DFT results

Calculations on a (001)-cut slab of YbSi (ca. 8 Å thick) with GGA-PBEsol yield a work function of 3.58 eV.

Calculations on the MgSnAs2(11-20) surface [#160] (8.6 Å thin film) with GGA-PBE yield a surface energy of 0.46 J/m2.

With GGA-PBEsol, we obtain for a neutral mercury-on-sulfur antisite in ordered HgS0.5Se0.5 [#115] (32-atom supercell) a mean outward shift of the defect site's first shell of neighbours of 0.292 Å and a largest shift of a host atom of 0.311 Å.

Calculations on silicon incorporated on the aluminum sublattice (6-fold site) in δ-Al3Ni2 [#164] (substitution level 1/18) with GGA-PBEsol yield a density of states within about 0.4 eV of the Fermi level of 0.269 states/eV per atom.

Measurements on HgS (phase not stated) find an ionisation energy of 5.9 eV (photoelectric threshold). With DFT-LDA, we obtain for the HgS(10-10) surface [#186] (3.6 Å thin film) an ionization energy of 5.10 eV.

Calculations on Ga2AlP3 [P3m1] with HSE06@PBE yield a theoretical band gap of 2.25 eV.

Calculations on cobalt incorporated on the chromium sublattice in ordered Na0.5Li0.5CrF4 [#71] (substitution level 1/6) with r²SCAN (remark: doubtful: the moment doesn't fit the electron count, so bands are partly filled on this k-mesh) yield a net spin moment of the cell of 18.38 μB and a largest spin moment on one atom of 2.918 μB.

Calculations on the ordered Ga0.8Al0.2P(100) surface [#44] (3.9 Å thin film) with revPBE (remark: doubtful: it includes the strain energy of another functional's geometry) yield a surface energy of 0.52 J/m2.

Calculations on SnGeSi2O8 [C2] with r²SCAN (remark: doubtful: it includes the strain energy of another functional's geometry) yield an energy of mixing from GeSiO4 and SnSiO4 in the F222 structure of -2.195 meV/atom.

With MACE-MPA-0+D3(BJ) (machine-learned potential), we obtain for Zn3Tl3AlGa2O12 [Cm] a shear modulus (Hill average) of 45.16 GPa, a Young's modulus (Hill average) of 123.0 GPa, a highest zone-centre vibration of the computed cell of 594.0 cm⁻¹ and an energy of mixing from ZnTlGaO4 and ZnTlAlO4 in the R3m structure of -2.713 meV/atom.

Calculations on Lu2VAsS8 [#119] with r²SCAN yield a volume of 23.6 Å³/atom.

Calculations on a neutral copper-on-aluminum antisite in PtCuAl4 [#97] (24-atom supercell) with BLYP yield a density of states within about 0.4 eV of the Fermi level of 0.377 states/eV per atom.

With GGA-PBEsol, we obtain for Fe8Co4NiPd3 [#25] a density of 9.392 g/cm³, a mean distance to the nearest neighbour of 2.475 Å, a lattice constant a of 3.559 Å, a lattice constant b of 5.137 Å, a lattice constant c of 10.26 Å and a mean distance from Ni to its 12 nearest neighbours of 2.559 Å.

Experimentally, Zn3P2 (tetragonal, P42/nmc) has a formation enthalpy of -39.5 kcal/mol (298 K, from red phosphorus). With PET-OMAD-S (machine-learned potential), we obtain for Zn3P2 [#206] an energy of formation of -0.15 eV/atom.

Experiment gives In (I4/mmm) a volume of 26.02 Å³/atom (diffraction). Calculations on In [Im-3m] with PET-MAD-S 1.6 (machine-learned potential) yield a volume of 26.4 Å³/atom.

Calculations on gallium incorporated on the silicon sublattice (site 1 of 2) in MoSiC2 [#156] (12.5% Ga substitution) with r²SCAN+rVV10 yield a density of states within about 0.4 eV of the Fermi level of 0.381 states/eV per atom.

With GGA-PBE, we obtain for lithium incorporated on the zinc sublattice in ordered Cd0.5Zn0.5Te [#156] (substitution level 1/9) a substitution energy of -0.27 eV.

Calculations on substitutional tin in Ta [#229] (substitution level 1/32) with GGA-PBE yield a substitution energy of 0.05 eV.

Calculations on a neutral vacancy on the tellurium sublattice (next to 2 Bi and 1 Sb) in a sheet of BiSbSeTe2 (20-atom supercell) with HSE06@PBE (remark: doubtful) yield an ionization energy of 4.84 eV.

With PET-OMat-S (machine-learned potential), we obtain for Sn3GeHf2N8 [Pm] a highest zone-centre vibration of the computed cell of 808.6 cm⁻¹.

With rSCAN, we obtain for the (110) surface of Fe2PtCo [Pmmm] (4.2 Å film) a net moment of 2.12 μB/atom.

With GGA-PBE, we obtain for LaGdPt2Bi2 [#115] a highest zone-centre vibration of the computed cell of 143.2 cm⁻¹, a largest spin moment on one atom of 6.956 μB and an energy of mixing from GdPtBi and LaPtBi in the F-43m structure of 6.020 meV/atom.

With GGA-PBEsol, we obtain for the MgZrN2(11-20) surface [#166] (6.4 Å thin film) an electron affinity of 2.09 eV.

With r²SCAN, we obtain for α-Ti a density of states within about 0.4 eV of the Fermi level of 1.070 states/eV per atom.

In experiments on bulk Ag (phase not stated), the band gap is 0 eV (a metal, no gap). Calculations on the hcp Ag(0001) surface [#194] (9.6 Å thin film) with r²SCAN yield a theoretical band gap of 0.00 eV.

With GGA-PBEsol, we obtain for antimony incorporated on the silicon sublattice in CrB-type CaSi (6.25% Sb substitution) (remark: doubtful: the average over energy may be far from the value at the Fermi level itself, and can even change the other way) a density of states within about 0.4 eV of the Fermi level of 0.447 states/eV per atom.

Calculations on TeSe [#123] with GGA-PBEsol yield a volume of 26.4 Å³/atom.

With r²SCAN, we obtain for a neutral vacancy on the nitrogen sublattice (site 3 of 4) in Ta5NbN6 [#25] (24-atom supercell) a density of states within about 0.4 eV of the Fermi level of 0.237 states/eV per atom.

In the lab, CsPbI3 (orthorhombic perovskite, Pnma) shows an ionisation energy of 6.25 eV (film, UPS with fitted band onset). Calculations on the γ-CsPbI3(010) surface [#62] (7.3 Å thin film) with GGA-PBE yield an ionization energy of 6.16 eV.

With PBEsol+D3(BJ), we obtain for In3Ga3As2PSb3 [#6] (remark: doubtful: it includes the strain energy of another functional's geometry) an energy of mixing from InGaAsSb and InGaPSb in the Pm structure of 7.911 meV/atom.

Calculations on ordered In0.5Ga0.5Se0.5Te0.5 [#187] with PBE+D3(BJ) yield a lattice constant a of 4.051 Å and a lattice constant c of 16.71 Å.

With DFT-LDA, we obtain for ordered WSe0.75Te1.25 [#6] a density of states within about 0.4 eV of the Fermi level of 0.277 states/eV per atom.